DFT results

TiWO5 (Pm), -1% biaxial strain in the (001) plane by r2SCAN => unit cell dimension a 6.082 angstrom, b-axis length 3.671 angstrom, unit-cell edge length c 7.413 angstrom, ρ 6.260 g/cm^3, average nearest-neighbor distance 1.847 angstrom, minimum distance from Ti to its nearest neighbors 1.845 angstrom
Ruddlesden–Popper Ca3Mn2O7 (Cmc21) by PBE+U => unit cell dimension a 19.43 angstrom, b-axis length 5.325 angstrom, unit-cell edge length c 5.372 angstrom; vs expt.: a = 19.418, b = 5.242, c = 5.235 Å (298 K, diffraction, on the paper's own axes)